PBEsol run on InBi (space group P4/nmm), (100)-plane biaxial strain: +3% finished: lattice constant c = 5.057 Å, density = 8.928 g/cm3, average nearest-neighbor distance = 3.106 Å, distance from indium to the closest atom in its first coordination shell = 3.106 Å, maximum first-shell bond length around indium = 4.055 Å, lattice strain perpendicular to the (100) planes = -3.090 % [experiment: unstrained InBi (P4/nmm): a = 4.991, c = 4.776 Å (single crystal, single-crystal X-ray diffraction)]
r²SCAN run on MgTaAu6 (space group P4/mmm), (100)-plane biaxial strain: -2.4% finished: lattice constant c = 8.184 Å, density = 16.49 g/cm3, average nearest-neighbor distance = 2.846 Å, distance from gold to the closest atom in its first coordination shell = 2.832 Å, maximum first-shell bond length around gold = 2.985 Å, lattice strain perpendicular to the (100) planes = 4.395 %
r²SCAN run on CoAg4Cu3 (space group P3m1), +1.5% biaxial strain in the (10-10) plane finished: lattice constant c = 18.05 Å, density = 9.586 g/cm3, average nearest-neighbor distance = 2.672 Å, distance from cobalt to the closest atom in its first coordination shell = 2.726 Å, maximum first-shell bond length around cobalt = 2.791 Å, lattice strain perpendicular to the (10-10) planes = -1.625 %
PBEsol run on UAu2Sn (space group R-3m), +1.5% uniaxial strain parallel to [1-100] finished: lattice constant c = 11.97 Å, density = 14.86 g/cm3, average nearest-neighbor distance = 2.985 Å, distance from gold to the closest atom in its first coordination shell = 2.978 Å, maximum first-shell bond length around gold = 3.040 Å, mean transverse strain ε_trans = -0.615 %